## beta-Be3N2
r²SCANh results
calculated least direct gap: 6.23 eV
density: 2.71 g/cm³
energy above competing phases: 32 meV/atom
experiment: density 2.71 g/cm³ (β, hexagonal, theoretical density); Be3N2 (Ia-3): band gap 3.8 eV (film, ellipsometry)

## CaCrSiO4 (F222)
r²SCAN+rVV10 results
density: 3.73 g/cm³
cohesive energy: 5.98 eV/atom

## EuTcH8 (I4mm)
r2SCAN results
magnetic moment: 0.60 μB per atom

## PbPdO2 (Imma)
HSE06 results
formation energy: -0.81 eV per atom